compound; space group; case; method; remark; ω_max(Γ) [cm⁻¹]; expt.
KIn2CSb; P4mm; -; PBE; without LO-TO splitting; 329; -
Nb4CS3; P3m1; -; PET-MAD-S 1.6 (machine-learned potential); without LO-TO splitting; 609; -
Cd4S2SeTe; P3m1; -; PBE; without LO-TO splitting; 271; -
GaAs; -; uniaxial [111] strain of -4.5%, laterally clamped; PET-OMAD-S (machine-learned potential); without LO-TO splitting; 277; unstrained GaAs (F-43m): highest zone-centre phonon 267.5 cm⁻¹ (zone-centre TO phonon)
NaHS; P21/m; +5.4% shear strain between [001] and [010]; PBEsol; without LO-TO splitting; 2498; -
cubic perovskite SnPbO3; Pm-3m; -; PBE; without LO-TO splitting; 636; -
RuTiO4; P-421m; -; r2SCAN; without LO-TO splitting; 747; -
rock-salt CsH; -; -; MACE-MPA-0 (machine-learned potential); without LO-TO splitting; 506; -
hcp Cu; P63/mmc; -; ADP (force field); without LO-TO splitting; 263; -
AlYO3; R-3c; -; r2SCAN; without LO-TO splitting; 780; -
GeTe; -; sheet; PBE; without LO-TO splitting; 190; -
chalcopyrite ZnGeAs2; I-42d; -; BLYP; without LO-TO splitting; 243; highest zone-centre phonon 276 cm⁻¹ (room-temperature micro-Raman)
CuO; P42/mmc; -; r2SCAN; without LO-TO splitting; 542; CuO (monoclinic tenorite, C2/c): highest zone-centre phonon 633.5 cm⁻¹ (powder, in situ Raman)
Li2ClF; P4/mmm; +3% uniaxial strain along [100], other dimensions held; PBE+D3(BJ); "doubtful; without LO-TO splitting"; 526; -
AlGaIn2S6; R3; -; PBE; without LO-TO splitting; 347; -
ScSi2TaO8; I-4m2; -; LDA; without LO-TO splitting; 1050; -